Computed values

ordered Hf0.5Zr0.5SiO4 [I-4m2, no. 119], neutral point defect Vac(Si) (site 2 of 2), 36-atom cell, from the pure elements by PBEsol (remark: doubtful: it includes the strain energy of another functional's geometry) → defect formation enthalpy ΔH_f 15.1 eV
hexagonal diamond elemental silicon [P6_3/mmc, no. 194], (11-20) face, 9.6 Å film, hydrogen-capped by PBEsol → nucleus-to-nucleus film thickness excluding hydrogen atoms 7.620 Å, smallest separation between two non-hydrogen atoms 2.343 Å
RuIr [C2/m, no. 12], (100) face, 13.2 Å film by revPBE (remark: doubtful: it includes the strain energy of another functional's geometry) → surface energy σ 2.3 J m⁻²
TiIrSi2 [Pmn2_1, no. 31], (100) face, 5.9 Å film by PET-MAD-S 1.6 (machine-learned potential) → surface energy σ 1.6 J m⁻²
CuCrF4 [Cmmm, no. 65], (100) face, 6.8 Å film by PBE → surface energy σ 0.8 J m⁻²
HfNbS4 [P2/m], sheet, 3 layers by LDA (remark: doubtful) → density of states within about 0.2 eV of the Fermi energy 0.409 states/eV per atom
CuAu-ordered Ga0.5Al0.5As, neutral point defect Vac(Al), 32-atom cell, from the pure elements by MACE-MPA-0+D3(BJ) (machine-learned potential) → defect formation enthalpy ΔH_f 3.0 eV
ordered Cd0.2Zn0.8S [I-4m2, no. 119] by PBE → directional harmonic mean hole mass ⟨1/m_h*⟩⁻¹ 0.359 m_0, G_H 28.40 GPa, Young's modulus E in the Hill approximation 74.55 GPa, elastic stiffness c11 111.8 GPa, elastic stiffness c12 30.64 GPa
TiTaC2 [R-3m, no. 166], point defect W(Ta), 1 in 8 by PBEsol → lattice parameter a 3.090 Å, c-axis lattice parameter 30.18 Å, ⟨d⟩ from the doped site to its 6 NNs 2.181 Å, change in average atomic volume -0.506 %
fluorite-type scandium(II) hydride [Fm-3m, no. 225], (110) face, 10.0 Å film by r2SCAN+rVV10 → density of states within about 0.2 eV of the Fermi energy 0.242 states/eV per atom
ordered Sn0.375Ge0.625 [P-43m, no. 215], neutral point defect Vac(Sn), 32-atom cell, Ge-rich by PBEsol → defect formation enthalpy ΔH_f 2.4 eV
MnP-type NiSi [Pnma], (010) surface, 10.2 Å film by PBEsol (remark: doubtful: it includes the strain energy of another functional's geometry) → surface energy σ 2.1 J m⁻²
ordered Zn0.25Cd0.75Se [I-42m, no. 121] by rVV10 → theoretical bandgap energy 0.5 eV
CsCl-type CaTl [Pm-3m, no. 221] by r2SCAN+D3(BJ) → density of states within about 0.4 eV of the Fermi energy 0.447 states/eV per atom
SnSSe [P21/m], sheet, 2 layers by r2SCAN+D3(BJ) → cleaving energy 0.3 J m⁻²
ZrGeTe4 [Cmc2_1, no. 36], two-dimensional crystal, 1 layer by PET-OMat-S+D3(BJ) (machine-learned potential) → cleaving energy 0.5 J m⁻²
LiH [Fm-3m], (001) surface, 22.1 Å film by revPBE (remark: doubtful: it includes the strain energy of another functional's geometry) → surface energy σ 0.2 J m⁻²
hexagonal-diamond Ge [P63/mmc], neutral Ge interstitial, 48-atom cell by vdW-DF-cx → max. atomic spin moment m_s 0.000 μB
lithium calcium germanate [I-42m, no. 121], (100) face, 7.7 Å film by MACE-MPA-0 (machine-learned potential) → surface energy σ 1.0 J m⁻²
Ga2NP [P3m1, no. 156], neutral point defect Vac(N), 36-atom cell, from the pure elements by PBEsol → defect formation enthalpy ΔH_f 1.7 eV
HfNi2Si2 [I4/mmm, no. 139], (100) face, 3.7 Å film by WC (remark: doubtful: it includes the strain energy of another functional's geometry) → surface energy σ 2.4 J m⁻²
BaCuP [P6_3/mmc, no. 194] by LDA → lattice parameter a 4.086 Å, c-axis lattice parameter 9.123 Å, density ρ 5.837 g/cc, mean nearest-neighbor separation 2.667 Å, minimum distance between any two atoms 2.359 Å; vs experimental value: a = 4.239 Å (X-ray diffraction)
thallium hexachlorostannate [Fm-3m, no. 225] by PBEsol → mean high-frequency relative permittivity 4.055, polarization-averaged long-wavelength refractive index 2.014, optical birefringence (extraordinary minus ordinary) 0.000; vs experimental value: refractive index 1.886 (powder, at 589 nm, grain immersion in white light)
ordered Sn0.5Ge0.5S0.5Se0.5 [Pmc2_1, no. 26], two-dimensional crystal, 2 layers by rev-vdW-DF2 → mean nearest-neighbor separation 2.562 Å, thickness t measured between outermost atomic centres 8.296 Å, average interlayer distance d 5.460 Å
AlCu, (100)-oriented slab, about 11 Å thick by r2SCAN (remark: doubtful) → density of states within about 0.2 eV of the Fermi energy 0.351 states/eV per atom
rock-salt cadmium(II) selenide, (110) face, 8.0 Å film by PET-OMAD-S (machine-learned potential) → surface energy σ 0.5 J m⁻²
KNaI2 [R-3m] by PBEsol (remark: without LO-TO splitting) → highest optical phonon frequency at Γ 151 cm⁻¹
Ga2PSb, (11-20) film, about 8 Å thick ({110} on the underlying cubic axes), with Bi for the outermost Sb by HSE06 → electron affinity χ 3.5 eV
ordered W0.5Mo0.5S1.75Se0.25 [Pm, no. 6], two-dimensional crystal, 1 layer by r2SCAN (remark: doubtful) → electron affinity χ 3.9 eV
aluminum orthotantalate [P2/c, no. 13], (001) face, 9.8 Å film by SCAN → electron affinity χ 3.7 eV
corundum-type gallium sesquioxide, (0001) face, 9.0 Å film by PBEsol → VBM depth below vacuum 6.9 eV
Cu3Se2 [P-421m], (100) surface, 12.8 Å film by PBEsol (remark: doubtful: it includes the strain energy of another functional's geometry) → surface energy σ 1.1 J m⁻²